Computed values

Zn2Cl3Br (space group Pmm2), S substituting for Cl (site 3 of 3), 1 in 12 | r2SCANh | calculated largest energy gap near the Fermi level 2.421 eV | calculated HOMO-LUMO gap 1.905 eV | net spin magnetization integrated over the cell 1 μ_B | highest spin magnetic moment among all atomic sites 0.635 μ_B
ordered Zr0.25Ti0.75Se2, Sn_Ti in a sheet, sublattice concentration 1/9 | HSE06 | calculated largest energy gap near the Fermi level 0.383 eV | calculated HOMO-LUMO gap 0.383 eV
triclinic KHSeO3 (space group P-1), N_O (next to 1 H and 1 Se), sublattice concentration 1/12 | HSE06 | calculated largest energy gap near the Fermi level 2.893 eV | calculated HOMO-LUMO gap 2.553 eV | net spin magnetization integrated over the cell 1 μ_B | highest spin magnetic moment among all atomic sites 0.600 μ_B
rhombohedral palladium lead fluoride (PdPbF6) (space group R-3m) | HSE06 | calculated largest energy gap near the Fermi level 3.268 eV | calculated HOMO-LUMO gap 3.268 eV
tetragonal ordered In0.75Ga0.25P (space group P-4m2) | r2SCAN+SOC | calculated largest energy gap near the Fermi level 1.136 eV | calculated HOMO-LUMO gap 1.136 eV; vs measured: In0.75Ga0.25P (P63mc): band gap 1.6 eV (nanostructure, 10 K, photoluminescence assigned to band-to-band emission)
orthorhombic barium calcium zinc selenide (BaCa2ZnSe4) (space group Cmcm), Lu_Ba, 16.7% Lu substitution | HSE06 | calculated largest energy gap near the Fermi level 2.157 eV | calculated HOMO-LUMO gap 0.000 eV
trigonal sodium lithium rhodium hydride (Na2LiRhH6) (space group P-3m1) | HSE06 | calculated largest energy gap near the Fermi level 3.948 eV | calculated HOMO-LUMO gap 3.948 eV
triclinic ZnIn2SSe3 (space group P1), Se_S^0, supercell size: 35 atoms | r²SCAN | calculated largest energy gap near the Fermi level 1.564 eV | calculated HOMO-LUMO gap 1.564 eV
FrNiBr3 (space group P63/mmc), neutral Ni-on-Br antisite, 30-atom cell | r²SCAN | calculated largest energy gap near the Fermi level 0.338 eV | calculated HOMO-LUMO gap 0.062 eV
orthorhombic ordered ZnS0.25Se0.25Te0.5 (space group Pmm2) | MGGAC | calculated largest energy gap near the Fermi level 2.015 eV | calculated HOMO-LUMO gap 2.015 eV
beta-PbO (space group Pbcm) | LDA | calculated largest energy gap near the Fermi level 1.965 eV | calculated HOMO-LUMO gap 1.965 eV; vs measured: band gap 2.7 eV (orthorhombic, indirect)
CdSnZnO3 (space group P21/m), Li substituting for Zn, 1 in 4 | HSE06+D3(BJ) | calculated largest energy gap near the Fermi level 1.154 eV | calculated HOMO-LUMO gap 0.000 eV